Computed values

PW91 run on RuFe2Ni (P4/mmm) finished: average DOS within approximately ±0.2 eV of the Fermi level = 1.186 states/eV per atom, average Fermi velocity = 2.312 10⁵ m/s, spin polarization near the Fermi level = -10.69 %, highest spin magnetic moment among all atomic sites = 2.266 μ_B
SevenNet-0 (machine-learned potential) run on monoclinic ordered YScHf0.5Zr0.5O5 (Cm) finished: G_VRH = 51.44 GPa, modulus of elasticity (Hill average) = 138.3 GPa, frequency of the highest optical mode at Γ in the computed cell = 714.7 cm^-1, alloy formation enthalpy from the Amm2 parent compounds Y4HfZrO10 and Sc4HfZrO10 = 11.99 meV per atom, Poisson's ratio νH in the Hill approximation = 0.345, isotropic aggregate VP = 6.681 km s⁻¹
PBE run on TiVO4 (I-4m2), (100) surface, 5.6 Å film finished: average DOS within approximately ±0.2 eV of the Fermi level = 0.256 states/eV per atom, spin polarization near the Fermi level = 75.57 %, highest spin magnetic moment among all atomic sites = 0.669 μ_B
PBE run on WSSe, I on the S site in a sheet, substituted fraction x = 1/12 finished: cell parameter a = 3.265 Å, out-of-plane distance between the outermost atoms = 3.803 Å, mean dopant-site bond length (CN = 3) = 2.836 Å, per-atom area change ΔA/A0 = 0.741 %
PBE run on monoclinic Ir2B3 (100) surface (C2/m), 15.7 Å thin film finished: average nearest-neighbor distance = 1.979 Å, extent of the slab's atomic coordinates along the surface normal = 14.25 Å, smallest interatomic separation = 1.731 Å
PBE run on rhombohedral YLuSe2F2 (11-20) surface (R-3m), 4.0 Å thin film finished: average nearest-neighbor distance = 2.434 Å, extent of the slab's atomic coordinates along the surface normal = 2.443 Å, smallest interatomic separation = 2.191 Å
HSEsol run on tetragonal rutile SnO2 finished: computed minimum vertical band gap = 2.731 eV; vs experiment: band gap 3.47 eV (298 K)
PBEsol run on trigonal Al4B2As3Sb3 (P3m1) finished: cell parameter a = 3.960 Å, lattice parameter c = 19.85 Å
PBE run on bcc W (111) surface, 10.1 Å thin film finished: surface energy γ = 3.5 J m⁻²; vs experiment: W (Im-3m): mean surface energy 2.9 J/m² (crystal-vapor)
HSE06 run on trigonal Pb2SnSe3 (P-3m1) finished: computed minimum vertical band gap = 0.275 eV; vs experiment: Pb2SnSe3 (alloy, Fm-3m): band gap 0.1 eV (film, doped, 2 K, infrared Landau-level magneto-spectroscopy)
PET-OMAD-S+D3(BJ) (machine-learned potential) run on rhombohedral CuGaSTe (11-20) surface (R3m), 4.0 Å thin film finished: surface energy γ = 0.5 J m⁻²
PBE run on monoclinic AlGaCuO4 (Cm) finished: ρ_calc = 4.993 g/cm3, average nearest-neighbor distance = 1.915 Å, average nearest-neighbor distance around Al (CN = 6) = 2.025 Å
PBEsol run on monoclinic MgGeO3 (C2/m) finished: formation energy per atom = -2.2 eV per atom; vs experiment: MgGeO3 (phase not stated): formation enthalpy -1208.3 kJ/mol (298 K)
PBE run on TaCr2 (P63/mmc), (10-10) surface, 12.6 Å film (remark: doubtful) finished: electron work function = 4.1 eV
optB88-vdW run on monoclinic BaPd2As2 (P2/m), neutral Ba vacancy, 30 atoms per supercell finished: average DOS within approximately ±0.4 eV of the Fermi level = 0.505 states/eV per atom
r2SCAN run on ZnAl2Se4 (Ama2), As substituting for Se (next to 3 Al), 12.5% As finished: total magnetic moment per cell = 1 μ_B, highest spin magnetic moment among all atomic sites = 0.354 μ_B